Simulation summary

r²SCAN run on Ta2O5 (Cmmm), biaxial ε∥ = -1.6%, (001) plane finished: calculated smallest direct gap = 3.242 eV; vs experimental value: unstrained Ta2O5 (Amm2): band gap 4.0 eV (powder, diffuse reflectance)
HSE06@PBE run on HgZnS2 (P3m1), -1.5% uniaxial strain along [11-20] finished: calculated smallest direct gap = 1.411 eV
SCAN run on ScAlN2 (Cm), biaxial ε∥ = -0.5%, (010) plane finished: calculated smallest direct gap = 3.776 eV
rev-vdW-DF2 run on Mo2SeTe3 (Imm2), under biaxial strain of +2% in the (010) plane, other dimensions fixed finished: calculated smallest direct gap = 0.718 eV
HSE06 run on demicheleite-(Cl) (BiSCl) (Pnma), at 6 GPa finished: calculated smallest direct gap = 2.431 eV; vs experimental value: BiSCl (Pnma) at ambient pressure: band gap 1.89 eV (experimental value quoted from Springer Materials)
GLLB-SC run on Na4SnO3 (Cc) finished: calculated smallest direct gap = 4.131 eV
PBE0@PBE run on KMgP (P4/nmm) finished: calculated smallest direct gap = 3.212 eV
GW (G0W0@PBE) run on anatase-type SnO2 finished: calculated smallest direct gap = 3.529 eV; vs experimental value: SnO2 (P42/mnm): band gap 3.5 eV (n-type electrode)
HSE06 run on FeSi-type OsSi finished: calculated smallest direct gap = 1.185 eV; vs experimental value: band gap 0.34 eV (cubic)
WC run on CaBaZr2O6 (P4/mmm) finished: calculated smallest direct gap = 3.461 eV
GGA-PBEsol run on Sr3AlNbO7 (I4mm) finished: calculated smallest direct gap = 0.643 eV
RPBE run on BiF5 (I4/m) finished: calculated smallest direct gap = 2.350 eV
LDA run on SnGeO4 (Cmmm), biaxial ε∥ = -0.5%, (001) plane finished: calculated smallest direct gap = 0.925 eV
GGA-PBEsol run on Pb5ZnS5Se (P2) finished: calculated smallest direct gap = 0.794 eV
PBE0 run on In2AlP3 (P3m1), using the In2AlAs3 cell parameters finished: calculated smallest direct gap = 1.758 eV
HSE06@PBE run on MgCdZnO3 (Cm) finished: calculated smallest direct gap = 2.303 eV
GW (G0W0@PBE) run on ZnO (P42/mnm) finished: calculated smallest direct gap = 1.896 eV; vs experimental value: ZnO (P63mc): band gap 3.2 eV (bulk)
GLLB-SC run on HfWO5 (I4mm), at 8 GPa finished: calculated smallest direct gap = 3.661 eV
PBE0@PBE run on GaAl5P3As3 (P3m1), biaxial ε∥ = +1%, (0001) plane finished: calculated smallest direct gap = 2.890 eV
GW (G0W0@PBE) run on SrO2 (I4/mmm) finished: calculated smallest direct gap = 5.066 eV
PBE0 run on InScN2 (P3m1) finished: calculated smallest direct gap = 3.181 eV
TPSS run on Ba2TiPbO6 (Amm2), biaxial ε∥ = +3%, (001) plane finished: calculated smallest direct gap = 0.929 eV
HSE06@PBE run on Mg3F2Br4 (I4/mmm) finished: calculated smallest direct gap = 4.476 eV
GW (G0W0@PBEsol) run on CdInS2Cl (P2/m) finished: calculated smallest direct gap = 1.542 eV
GGA-PBE run on PtHgO2 (P2_1/c), +1% [010] uniaxial strain finished: calculated smallest direct gap = 0.948 eV
GW (G0W0@PBE) run on LiAgB2H8 (P3m1) finished: calculated smallest direct gap = 5.500 eV
r2SCAN0 run on Sr6GeN2S (P4/mmm) finished: calculated smallest direct gap = 1.447 eV
mBJ run on Sr2ScNbO6 (I4/m) finished: calculated smallest direct gap = 3.903 eV
HSE06@PBE run on PbMgSSe (Pmm2) finished: calculated smallest direct gap = 0.778 eV
GGA-PBE run on Ge2SiN4 (Pm) finished: calculated smallest direct gap = 2.993 eV
LDA run on brookite TiO2 finished: calculated smallest direct gap = 2.242 eV; vs experimental value: band gap 3.1 eV (brookite)
LDA run on LiInNCl (R3m) finished: calculated smallest direct gap = 1.032 eV